KLaHfTiO6 (space group Pmm2), -1.2% biaxial strain in the (100) plane / PBEsol / mean electron mass 0.92 m_e
In$_2$GaP$_3$ (space group P3m1, No. 156) / PET-OMat-S+D3(BJ) (machine-learned potential) / energy of formation -0.23 eV/atom
NbTa$_3$O$_8$ (space group C2/m, No. 12) / MACE-MPA-0 (machine-learned potential) / lowest optical phonon at the zone centre (negative if imaginary) -141.4 cm⁻¹
paraelectric SrBi$_2$Ta$_2$O$_9$ (space group I4/mmm, No. 139) / AM05 / mean electron mass 0.44 m_e
BaSrMn$_2$O$_5$ (space group Pmc2$_1$, No. 26), magnetic moments reversed on every other (010) plane / HSE06 / net moment 0.00 μB/atom
GeSiCSn (space group Cm, No. 8), at p = 20 GPa / AM05 / density of states within about 0.2 eV of the Fermi level 0.289 states/eV per atom
Al$_3$GaBi$_4$ (space group P$\bar{4}$3m, No. 215), +1% isotropic strain within the (001) plane / HSEsol / computed smallest direct gap 0.226 eV
Sc$_2$AlGaN$_4$ (space group P3m1, No. 156) / PBEsol / lattice constant a 3.343 Å / lattice constant c 31.06 Å / density 4.021 g/cm³ / mean distance to the nearest neighbour 1.962 Å / shortest distance from Ga to its first shell of neighbours 1.950 Å / longest distance from Ga to its first shell of neighbours 2.004 Å
Si2GeP4 (space group P21/m), +4.5% uniaxial strain along [001] / PBE / volume 22.8 Å³/atom
FeCoPt (space group Imm2, No. 44) / SevenNet-l3i5 (machine-learned potential) (remark: doubtful: it relaxed to a cell whose proportions differ from the given one's by over 8%) / bulk modulus 202 GPa
CsPbIF$_2$ (space group P4/mmm, No. 123) / r²SCAN+D3(BJ) / energy of formation -2.10 eV/atom
CdCoO2 (space group P4/mmm) / LDA (remark: not the ground state) / density of states within about 0.2 eV of the Fermi level 1.254 states/eV per atom / mean Fermi velocity 0.967 10⁵ m/s / spin polarisation near the Fermi level -95.64 % / largest spin moment on one atom 2.579 μB
CrMn2GaN (space group P4/mmm), P4/mmm order with 67% unlike pairs / SevenNet-l3i5 (machine-learned potential) / energy relative to the Pmm2 order 6.477 meV/atom
CuCoAl$_2$ (space group Fm$\bar{3}$m, No. 225) / PBE / elastic Debye temperature 472.6 K
Na2TaNbO6 (space group R-3), -3% uniaxial strain along [0001] / r²SCAN+rVV10 (remark: doubtful) / hole mass (harmonic mean over directions) 3.759 m_e
Al$_3$PAsSb (space group P3m1, No. 156) / PBEsol (remark: without LO-TO splitting) / top optical phonon 425 cm-1
ScInS2Te (space group Imm2) / PBEsol / computed band gap 1.48 eV
Sb2AsPO10 (space group C2), +0.75% uniaxial strain along [001] / HSE06@PBE / computed smallest direct gap 3.745 eV
ScSbSeTe$_2$, two-dimensional crystal / LDA (remark: doubtful) / ionization energy 5.82 eV
Al3PAs2 (space group Imm2), +2% uniaxial strain along [100], other dimensions held / PBE (remark: without LO-TO splitting) / top optical phonon 401 cm-1
Re$_2$CoSi (space group F$\bar{4}$3m, No. 216) / PBE / energy of formation 0.08 eV/atom
Sb2SSeTe (space group R3m, No. 160) / PBE+D3(BJ) / lattice constant a 4.059 Å / lattice constant c 28.20 Å / density 5.970 g/cm³ / mean distance to the nearest neighbour 2.856 Å / shortest distance from S to its first shell of neighbours 2.712 Å / longest distance from S to its first shell of neighbours 2.712 Å
Ge$_3$Si$_3$N$_8$ (space group C2, No. 5), under uniaxial strain of +1.2% in the [001] direction / LDA / mean electron mass 0.41 m_e
VMoSe$_3$S (space group P3m1, No. 156), at p = 1 GPa / HSE06 / net moment 0.17 μB/atom
Mn$_6$AlGaC$_2$ (space group Fm$\bar{3}$m, No. 225), under uniaxial strain of -0.8% in the [111] direction / PBE / volume 11.0 Å³/atom
Si$_3$H (space group P$\bar{3}$m1, No. 164), +2% isotropic strain within the (0001) plane / rev-vdW-DF2 / strain normal to the (0001) plane -1.222 %
NbW$_2$MoSe$_8$ (space group P$\bar{6}$m2, No. 187), same cell size and shape as NbW$_2$MoS$_8$ / rVV10 / computed band gap 0.00 eV
B$_6$N$_5$P (space group R32, No. 155), at p = 4 GPa / rev-vdW-DF2 / hole mass (harmonic mean over directions) 0.447 m_e
CuPt-ordered Ga$_2$AsSb (space group R3m, No. 160) / PBE / volume 26.9 Å³/atom
Co (space group Fm-3m), spins ferromagnetic / PBEsol / lattice constant a 3.471 Å / density 9.364 g/cm³ / mean distance to the nearest neighbour 2.454 Å; vs measured: Co (fcc, Fm-3m): density = 8.8 g/cm³ (298 K); Co (β, fcc, Fm-3m): a = 3.548 Å (in vacuo)
CaMg$_2$Bi$_2$ (space group P$\bar{3}$m1, No. 164) / PBEsol / lattice constant a 4.733 Å / lattice constant c 7.603 Å / density 5.705 g/cm³ / mean distance to the nearest neighbour 2.987 Å; vs measured: a = 4.724 Å (trigonal CaAl2Si2-type, 300 K, powder XRD), density = 5.8 g/cm³ (Al2CaSi2 type, direct density measurement)
MnSiO$_3$ (space group R3c, No. 161), at p = 2.5 GPa / PBEsol / net moment 1.00 μB/atom